| compound | symmetry | theory | remark | result | experimental value |
|---|---|---|---|---|---|
| GdMoO₅ | No. 14 | DFT-r2SCAN | the magnetic order is undecided | largest atomic moment 6.85 μB; magnetisation 0.00 T; lead of parallel spins over the best other order -1 meV per magnetic atom | - |
| MoPt3 | Pm-3m | DFT-r2SCAN | - | largest atomic moment 1.57 μB; magnetisation 0.39 T; size of the spin polarisation at Fermi level 64 %; lead of parallel spins over the best other order 74 meV per magnetic atom | - |
| Co2Si | P-62m | DFT-r2SCAN | - | largest atomic moment 1.40 μB; magnetisation 0.71 T; size of the spin polarisation at Fermi level 38 %; lead of parallel spins over the best other order 56 meV per magnetic atom | - |
| Cu2O(SO4) | C2/m | r²SCAN+U | - | largest atomic moment 0.70 μB; magnetisation 0.00 T; lead of parallel spins over the best other order -6 meV per magnetic atom | ordered moment = 0.86 μB (monoclinic dolerophanite, for Cu, 1.5 K, neutron powder diffraction); CuS0.5O2.5 (alloy, C2/m): saturation moment per atom = 0.0575 μB (along b, 1.5 K, neutron diffraction) |